compound	space group	system	theory	remark	result	experiment
ordered PbSe₀.₅Te₀.₅	Imma, #74	-	GGA-PBE	-	enthalpy of formation -0.48 eV atom⁻¹	-
cubic potassium tantalate	-	uniaxial [111] strain of -3%	GGA-PBE	doubtful	softest optical mode frequency at q = 0 (negative if unstable) 15.86 cm⁻¹	-
MgZnPI	P3m1	-	r²SCAN	without LO-TO splitting	maximum zone-center phonon frequency (no LO-TO splitting) 389 cm⁻¹	-
Pt₃CoGeSi₃	Pm, #6	constrained to the Pt₃PdGeSi₃ lattice	r²SCAN	-	density of states N(E) averaged over approximately EF ± 0.2 eV 0.296 states/eV per atom	-
Co2NiAl6	P-3m1	on the lattice of Co2NiSi6	LDA	-	density of states N(E) averaged over approximately EF ± 0.2 eV 0.499 states/eV per atom	-
YLu₃Ni₄Sb₄	P4̄3m, #215	at 12 gigapascals	r²SCAN	-	calculated E_gap 0.38 eV	-
TaNbMo₃	Cm, #8	uniaxial [010] strain of -1%	GGA-PBEsol	-	maximum distance from Ta to its first-shell neighbors 3.217 Å; average Poisson strain 0.285 %	-
K2AgAlCl6	Fm-3m	-	GGA-PBE	-	volume 26.1 Å^3/atom	-
Ge₃Si₂C	I4̄m2, #119	-	LDA	-	elastic stiffness coefficient c44 81.19 GPa; isotropic Poisson ratio (VRH) 0.234; calculated Vickers hardness (empirical relation) 10.11 GPa; aggregate compressional wave velocity VP 6.523 km/s; transverse acoustic velocity vT in polycrystalline form 3.845 km/s; θD from the mean sound velocity 488.7 K	-
lead sulfide	Cmcm, #63	-	vdW-DF2	-	volume 30.2 Å^3/atom	PbS (Fm-3m): volume = 26.06 Å³/atom (250 K, diffraction)
Pd₂IrPtGe₄	Pm, #6	-	optB88-vdW	-	volume 16.7 Å^3/atom	-
InAu7O4	C2/m	-	GGA-PBE	-	enthalpy of formation -0.05 eV atom⁻¹	-